C4H5N3O2 [P1, No. 1], +2% axial strain along [010] at fixed cross-section; HSE06+D3; calculated smallest valence-to-conduction band gap at the same k-point 3.408 eV; harmonic mean of the directional hole effective masses 1.687 mₑ; strain energy per atom 0.012 meV per atom; uniaxial tensile stress (negative in compression) 0.556 GPa
ScZn3AlO6 [R3m, No. 160], under biaxial strain of -0.75% in the (11-20) plane; HSE06 hybrid DFT; calculated smallest valence-to-conduction band gap at the same k-point 3.873 eV; strain energy per atom 1.203 meV per atom; mean biaxial stress (tension positive) -2.073 GPa
Cd5S4Se [R3m, No. 160], +1% (0001) biaxial strain, out-of-plane dimension fixed; DFT (PBEsol); calculated smallest valence-to-conduction band gap at the same k-point 0.636 eV
Ga2Al2NP3 [P3m1, No. 156], +3% axial strain in the [0001] direction; B3PW91; calculated smallest valence-to-conduction band gap at the same k-point 1.104 eV
CsPbInCl6 [P312, No. 149], under biaxial strain of -0.75% in the (0001) plane; DSH; calculated smallest valence-to-conduction band gap at the same k-point 6.574 eV
Hf3Ti2S5Se5 [Cm]; HSE06+D3(BJ); calculated smallest valence-to-conduction band gap at the same k-point 0.707 eV
C6H6N2O5 [P21/c, No. 14]; DD-r²SCANH; calculated smallest valence-to-conduction band gap at the same k-point 6.449 eV
cristobalite-type GeO2 [P41212, No. 92], +1.2% shear deformation between [100] and [001]; DD-PBE0; calculated smallest valence-to-conduction band gap at the same k-point 7.500 eV; vs measured: unstrained GeO2 (rutile, P42/mnm): optical gap = 5.35 eV (direct-allowed transition)
alpha-N [Pa-3, No. 205], at a pressure of 2 GPa; mTASK (remark: doubtful: the result may owe much to the strain of another method's geometry); calculated smallest valence-to-conduction band gap at the same k-point 9.442 eV; vs measured: N2 (Pa-3): optical gap = 8.5 eV (film, 6 K, VUV absorption)
InSbTe2 [C2/m, No. 12]; sX-LDA; calculated smallest valence-to-conduction band gap at the same k-point 0.563 eV
anatase (TiO2), +2% (001) biaxial strain, out-of-plane dimension fixed; B3LYP; calculated smallest valence-to-conduction band gap at the same k-point 4.184 eV; vs measured: unstrained TiO2 (anatase, I41/amd): smallest direct gap = 3.98 eV (experiment quoted from earlier work)
Li10SiP2Se12 [P42mc], +1% uniaxial strain along [100]; HSE06 hybrid DFT; calculated smallest valence-to-conduction band gap at the same k-point 2.561 eV; strain energy per atom 0.180 meV per atom; uniaxial tensile stress (negative in compression) 0.251 GPa
C18H4Cl4As4S4 [P-1, No. 2]; r²SCAN+D4; calculated smallest valence-to-conduction band gap at the same k-point 0.982 eV
Hf2TiS4Se2 [P-3m1]; HSE06+D3(BJ) (remark: doubtful); calculated smallest valence-to-conduction band gap at the same k-point 0.822 eV
InSeO3H [P-1]; DD-r²SCANH; calculated smallest valence-to-conduction band gap at the same k-point 4.487 eV; optical transition energy (median) 9.624 eV
CI3F [Pnma, No. 62], at a pressure of 6 GPa; HSE06+D3(BJ); calculated smallest valence-to-conduction band gap at the same k-point 2.533 eV